Q: What does r2SCAN meta-GGA give for ordered Ba1.5Sr0.5BeO3 (P-3m1, trigonal)?
A: The volume is 17.3 Å³/atom.

Q: What does r2SCAN meta-GGA give for Sc3SnC (Pm-3m)?
A: The volume is 18.5 Å³/atom.

Q: What does r²SCAN+U give for KMnH2BP2O9 (P21/c, monoclinic)?
A: The volume is 11.6 Å³/atom.

Q: What does r2SCAN meta-GGA give for D019 ZrNi3 (P63/mmc)?
A: The volume is 12.8 Å³/atom.
Measurements on ZrNi3 (P63/mmc) find a volume of 13.13 Å³/atom (diffraction).

Task: estimate the r²SCAN+rVV10 result for C5H6N4 (P-1, triclinic).
Answer: volume 8.9 Å³/atom
In experiments on it, the volume is 9.72 Å³/atom (295 K, diffraction).

Q: What does r2SCAN meta-GGA give for LaScCu2 (P4/mmm, tetragonal)?
A: The volume is 20.1 Å³/atom.

Task: estimate the r²SCAN+rVV10 result for Tl4PbI6 (Pbam).
Answer: volume 38.9 Å³/atom
Experiment gives it a volume of 39.36 Å³/atom (diffraction).

Q: What does r²SCAN+rVV10 give for C9H5ClCrO3 (P212121)?
A: The volume is 11.6 Å³/atom.

Q: What does r²SCAN+rVV10 give for C9H19BN4O5 (Cc, monoclinic)?
A: The volume is 7.7 Å³/atom.

Task: estimate the r2SCAN meta-GGA result for ordered V3Ga0.5Al0.5 (Pm-3, cubic).
Answer: volume 14.1 Å³/atom

Task: estimate the r2SCAN meta-GGA result for LiBaPt2Sn2 (P-3m1, trigonal).
Answer: volume 23.8 Å³/atom

Q: What does r2SCAN meta-GGA give for Ni8InSn2 (Immm, orthorhombic)?
A: The volume is 13.4 Å³/atom.